Computed values

hexagonal MnCoGe (P63/mmc), +3% uniaxial strain along [11-20] / HSE06 / magnetic moment: 1.61 μB/atom [measured: unstrained MnCoGe (P63/mmc): net moment 0.927 μB/atom]
CrMn2Ni (Fm-3m) / PBEsol (remark: doubtful) / magnetic moment: 1.02 μB/atom